SnMo₂S₅Se (space group Cm), -2% equibiaxial strain in (001) | r²SCAN+rVV10 (remark: without LO-TO splitting) | maximum zone-center phonon frequency (no LO-TO splitting) 461 cm-1
Cr-Al compound CrAl₂ (space group P6/mmm) | MACE-MPA-0 (machine-learned potential) (remark: without LO-TO splitting) | maximum zone-center phonon frequency (no LO-TO splitting) 429 cm-1
V-Au compound VAu₅ (space group P2/m), +1.5% equibiaxial strain in (001) | PBEsol+SOC | magnetic moment 0.00 μ_B/atom
Mg₂HgZnTe₄ (magnesium mercury zinc telluride) (space group Pmm2), +1.6% equibiaxial strain in (100) | MACE-MPA-0 (machine-learned potential) | energy difference ΔE with respect to the unstrained lattice 3.601 meV atom⁻¹ | average of the two in-plane principal stresses (tension taken as positive) 1.055 GPa
Y-Ni-Ga compound YNiGa₂ (space group R3̄m), at the lattice parameters of YNiSi₂ | r2SCAN | mean NN distance 2.476 Å | mean distance between the gallium site and the 6 closest atoms 2.490 Å
CoPdSi (space group F-43m), on the lattice of IrPdSi | r2SCAN | magnetic moment 0.13 μ_B/atom
Cs3KAg2P2 (space group Pm) | HSE06 | theoretical lowest direct bandgap 1.611 eV | hole effective mass (harmonic mean over directions) 1.635 m0
LiH (lithium hydride) (space group R3m) | r2SCAN | frequency of the lowest Γ-point optical mode (negative values denote imaginary frequencies) 206.7 cm-1 | average high-frequency dielectric constant 3.735 | polarization-averaged long-wavelength refractive index 1.933 | Δn (n_e − n_o) 0.021 [measured: LiH (Fm-3m): electronic permittivity = 3.61, refractive index = 1.9847 (at 589.2 nm, 298 K, prism refraction)]